{"compound": "Pb₂CdSnTe₄", "space_group": "R3m", "system": "uniaxial ε_[0001] = +2%, ε⊥ = 0", "method": "GGA-PBEsol", "remark": "without LO-TO splitting", "highest phonon wavenumber at q = 0 (without LO–TO splitting) [cm⁻¹]": 126}
{"compound": "KCuO", "space_group": "I4/mmm", "method": "SOGGA", "remark": "without LO-TO splitting", "highest phonon wavenumber at q = 0 (without LO–TO splitting) [cm⁻¹]": 612}
{"compound": "Pd2CuSn4", "space_group": "R-3m", "system": "at 2 GPa", "method": "r²SCAN", "remark": "without LO-TO splitting", "highest phonon wavenumber at q = 0 (without LO–TO splitting) [cm⁻¹]": 224}
{"compound": "PtAu₅", "space_group": "Cmmm", "system": "-3.6% (100) biaxial strain, out-of-plane dimension fixed", "method": "HSE06", "remark": "without LO-TO splitting", "highest phonon wavenumber at q = 0 (without LO–TO splitting) [cm⁻¹]": 187}
{"compound": "sulfurous oxychloride", "space_group": "P2₁/m", "method": "optB88-vdW", "remark": "doubtful: it relaxed to a cell whose proportions differ from the given one's by over 8%; without LO-TO splitting", "highest phonon wavenumber at q = 0 (without LO–TO splitting) [cm⁻¹]": 1145}
{"compound": "elemental phosphorus", "space_group": "P2/m", "system": "uniaxial ε_[010] = +1%, ε⊥ = 0", "method": "HSE06+D3(BJ)", "remark": "without LO-TO splitting", "highest phonon wavenumber at q = 0 (without LO–TO splitting) [cm⁻¹]": 492, "expt.": "unstrained P (orthorhombic A17 black phosphorus, Cmce): highest zone-centre phonon 467 cm⁻¹ (Raman)"}
{"compound": "As2SSe2", "space_group": "R-3m", "system": "-1.5% biaxial strain in the (0001) plane", "method": "vdW-DF-cx", "remark": "without LO-TO splitting", "highest phonon wavenumber at q = 0 (without LO–TO splitting) [cm⁻¹]": 269}
{"compound": "Rb2In2PbSn", "space_group": "P4mm", "system": "+3.6% shear strain between [001] and [110]", "method": "HSE06", "remark": "without LO-TO splitting", "highest phonon wavenumber at q = 0 (without LO–TO splitting) [cm⁻¹]": 139}
{"compound": "LuScAu₂O₆", "space_group": "P2/m", "system": "+4.5% (100) biaxial strain, out-of-plane dimension fixed", "method": "PET-MAD-S 1.6 (machine-learned potential)", "remark": "without LO-TO splitting", "highest phonon wavenumber at q = 0 (without LO–TO splitting) [cm⁻¹]": 685}
{"compound": "RbSnInBr4Cl2", "space_group": "C2", "system": "-0.8% biaxial strain in the (001) plane", "method": "r²SCAN", "remark": "without LO-TO splitting", "highest phonon wavenumber at q = 0 (without LO–TO splitting) [cm⁻¹]": 235}
{"compound": "Y₂SiMoO₈", "space_group": "I4̄", "system": "(001) plane strained biaxially by +1.2%", "method": "GGA-PBEsol", "remark": "without LO-TO splitting", "highest phonon wavenumber at q = 0 (without LO–TO splitting) [cm⁻¹]": 865}
{"compound": "chalcopyrite silver gallium ditelluride", "system": "uniaxial strain ε = -2.25% along [110]", "method": "GGA-PBEsol", "remark": "without LO-TO splitting", "highest phonon wavenumber at q = 0 (without LO–TO splitting) [cm⁻¹]": 204}